Compound & Symmetry & experimental value & Method & Volume per atom [Å³/atom] \\
\hline
hexagonal CdTe & No. 186 & CdTe (F-43m): volume 34.01 Å³/atom (diffraction) & MACE-MPA-0 (machine-learned potential) & 36.9 \\
beta-Ag$_{2}$HgI$_{4}$ & - & volume 36.01 Å³/atom (diffraction) & PBE & 40.3 \\